Q: What does PBEsol give for BaTa2S6 in P-31m, trigonal?
A: The mean atomic volume is 25.3 Å³ per atom.

Task: estimate the HSE06 result for CaRhCoP2 in I-4m2, tetragonal.
Answer: mean atomic volume 15.0 Å³ per atom

Q: What does HSE03 give for Y4Ti4Pb3Ge in I4mm (remark: doubtful)?
A: The mean atomic volume is 23.8 Å³ per atom.

Experimentally, Ca3SnO (Pm-3m) has a volume of 22.59 Å³/atom (diffraction).
Q: What does PBEsol give for antiperovskite Ca3SnO?
A: The mean atomic volume is 21.9 Å³ per atom.

Task: estimate the PBEsol result for HfTiNbSn in P4mm, tetragonal.
Answer: mean atomic volume 18.9 Å³ per atom

Q: What does r²SCAN give for Li2ZnSnS3Se in P1, triclinic?
A: The mean atomic volume is 22.2 Å³ per atom.

Experimentally, LaBr2 (P63/mmc) has a volume of 33.71 Å³/atom (diffraction).
Q: What does HSE06+D3(BJ) give for LaBr2 in R3m, rhombohedral?
A: The mean atomic volume is 31.7 Å³ per atom.

Q: What does PET-MAD-S 1.6 (machine-learned potential) give for Nb3RuN4 in P-3m1, trigonal?
A: The mean atomic volume is 10.6 Å³ per atom.

Task: estimate the PBEsol result for Au6TeO6 in R-3.
Answer: mean atomic volume 15.2 Å³ per atom

Task: estimate the rVV10 result for SiSbSe3 in R-3, rhombohedral.
Answer: mean atomic volume 27.2 Å³ per atom

Q: What does LDA+U give for MgZnHgCl6 in Cm, monoclinic?
A: The mean atomic volume is 21.7 Å³ per atom.

Task: estimate the r²SCAN result for In2SeBr6 in I4/m, tetragonal.
Answer: mean atomic volume 31.5 Å³ per atom

Task: estimate the PBEsol result for RbHgAlF6 in P312.
Answer: mean atomic volume 17.6 Å³ per atom

Q: What does r²SCAN+SOC give for TiWGe2Si2 in F222, orthorhombic?
A: The mean atomic volume is 14.6 Å³ per atom.

In experiments on unstrained SnO2 (P42/mnm), the volume is 11.92 Å³/atom (diffraction).
Q: What does TM give for rutile SnO2 in P42/mnm, tetragonal (+2% biaxial strain parallel to (100))?
A: The mean atomic volume is 12.5 Å³ per atom.

Task: estimate the r²SCAN result for CsTlInNbTe4 in I222.
Answer: mean atomic volume 40.0 Å³ per atom

Task: estimate the r²SCAN+SOC result for RuRh in I41/amd, tetragonal.
Answer: mean atomic volume 13.6 Å³ per atom

Task: estimate the r²SCAN result for Cs2BaCd2O4 in C2/m.
Answer: mean atomic volume 22.6 Å³ per atom

Q: What does LDA give for SbAsOS2 in Cmc21?
A: The mean atomic volume is 19.4 Å³ per atom.

Task: estimate the r²SCAN result for ZnHgAl in P4/nmm, tetragonal.
Answer: mean atomic volume 18.6 Å³ per atom

Q: What does PET-OMat-S (machine-learned potential) give for Ta2FeCoPd4 in Cmmm, orthorhombic?
A: The mean atomic volume is 14.6 Å³ per atom.

Q: What does TM give for MgRh2B2 in I4/mmm?
A: The mean atomic volume is 11.5 Å³ per atom.

Task: estimate the r²SCAN result for B3N2P in I-4m2, tetragonal (-1.5% biaxial strain parallel to (110)).
Answer: mean atomic volume 7.5 Å³ per atom

In the lab, NiSi (Pnma) shows a volume of 12.15 Å³/atom (diffraction).
Task: estimate the GFN1-xTB (tight binding) result for NiSi in Fm-3m.
Answer: mean atomic volume 14.5 Å³ per atom

Q: What does HSE06+D3 give for SeTe2 in P1, triclinic?
A: The mean atomic volume is 32.5 Å³ per atom.

Task: estimate the PBEsol result for Rh2Ni3 in I4/mmm.
Answer: mean atomic volume 11.7 Å³ per atom

Q: What does HSE06 give for ZrNiCuSi2 in I-4m2, tetragonal?
A: The mean atomic volume is 13.9 Å³ per atom.

Task: estimate the PBEsol result for LaAuTe in P4/nmm, tetragonal.
Answer: mean atomic volume 27.8 Å³ per atom

Task: estimate the MACE-MPA-0 (machine-learned potential) result for YAuS2 in R-3m, rhombohedral.
Answer: mean atomic volume 27.0 Å³ per atom

Task: estimate the r²SCAN+SOC result for LaIrSb2 in P4/nmm, tetragonal.
Answer: mean atomic volume 25.1 Å³ per atom

Experimentally, HgMoO4 (C2/c) has a volume of 13.58 Å³/atom (diffraction).
Q: What does r²SCAN+SOC give for HgMoO4 in C2/c, monoclinic?
A: The mean atomic volume is 13.8 Å³ per atom.

Q: What does r²SCAN+D3(BJ)-ATM give for MgZn4S5 in I-4, tetragonal?
A: The mean atomic volume is 19.9 Å³ per atom.